Simulation summary

Q: What does r2SCAN give for BaMoO4 [I41/amd]?
A: The gap slope with pressure is -6.8 meV/GPa, the calculated gap slope with log volume is 0.37 eV, the calculated least direct gap slope with log volume is -0.19 eV and the hydrostatic bulk modulus is 55.1 GPa.
In experiments on BaMoO4 (scheelite, I41/a), the bulk modulus is 56 GPa (high-pressure synchrotron powder X-ray diffraction).